orthorhombic O3VZn (#63) by r2SCAN meta-GGA → volume per atom 14 A^3/atom
double perovskite Ca2O6ScTa by r2SCAN meta-GGA → modulus of elasticity in shear 98.1 GPa, Young's modulus E 247 GPa
tetragonal AgB2CuS4 (#82) by r2SCANh → total magnetic moment per atom 0.0 μ_B/atom
Ti2PbN (P63/mmc) by r2SCAN meta-GGA → E_form -1.0 eV per atom
hexagonal In3Pd2Ti3 (#189) by GGA-PBE → absolute value of the spin polarization at E_F 3 %
monoclinic Co2H3Mn2O8 (#6) by r2SCAN meta-GGA → crystal density 5.15 g/cc, decomposition energy ΔE_d (compound minus competing phases) 38 meV per atom, cohesive energy 4.53 eV per atom
CsCaP (P4/nmm) by GGA-PBE → crystal density 3.20 g/cc, decomposition energy ΔE_d (compound minus competing phases) -65 meV per atom, cohesive energy 2.85 eV per atom
tetragonal MnNa2S4Sn (#82) by HSE06 hybrid DFT → calculated direct band gap 2.92 eV [experiment: NaSn0.5Mn0.5S2 (alloy, trigonal, R-3m): band gap = 0.7 eV]
monoclinic Na3O3RbSn (#5) by r2SCAN meta-GGA → volume per atom 21 A^3/atom
orthorhombic O6Os2Pb (#38) by r2SCAN meta-GGA → E_form -1.1 eV per atom
tetragonal Ga3Y4 (#123) by r2SCAN meta-GGA → E_form -0.6 eV per atom
cubic potassium tetrafluoroberyllate (#227) by HSE06 hybrid DFT → calculated direct band gap 8.42 eV
orthorhombic GaSm (#63) by GGA-PBEsol → E_g (PBEsol, f bands excluded, Hubbard-I valence) 0.0 eV
rhombohedral AuGaO4Zn2 (#166) by r2SCAN meta-GGA → total magnetic moment per atom 0.0 μ_B/atom
orthorhombic Ga2ThZn (#63) by r2SCAN meta-GGA → volume per atom 20 A^3/atom
rhombohedral lanthanum diiodide (#166) by r2SCAN+rVV10 → E_form -1.6 eV per atom
CoTaTe (P4/nmm) by r2SCAN+rVV10 (remark: the magnetic order is undecided) → total magnetic moment per atom 0.2 μ_B/atom
tetragonal Ba2Nb3O10Rb (#123) by r2SCAN meta-GGA → volume per atom 15 A^3/atom
AgFO2Ti perovskite by r2SCAN meta-GGA → total magnetic moment per atom 0.0 μ_B/atom
Ag2PdCl4 (C2/m) by DD-r2SCANH with spin-orbit coupling → calculated E_gap 2.8 eV
tetragonal Al2Co2La (#139) by r2SCAN meta-GGA → maximum local magnetic moment 1.21 μB, magnetisation μ_0M 0.00 T, absolute value of the spin polarization at E_F 0.0 %, energy gain of the FM state over the most stable alternative spin configuration -52.7 meV per magnetic atom
beta-As2BaZn2 (#139) by r2SCAN meta-GGA → volume per atom 23 A^3/atom [experiment: As2BaZn2 (Pnma): volume = 23.19 Å³/atom (diffraction)]
Pa2TiO6 (C2/c) by r2SCAN meta-GGA → crystal density 8.87 g/cc, decomposition energy ΔE_d (compound minus competing phases) 9 meV per atom, cohesive energy 7.50 eV per atom, density of states at the Fermi energy 0.28 per eV per atom
tetragonal HO2SrV (#123), transition: Néel by r2SCAN linear response, Monte Carlo → Néel point calculated by the linear-response method 464 K [experiment: Néel temperature = 378 K]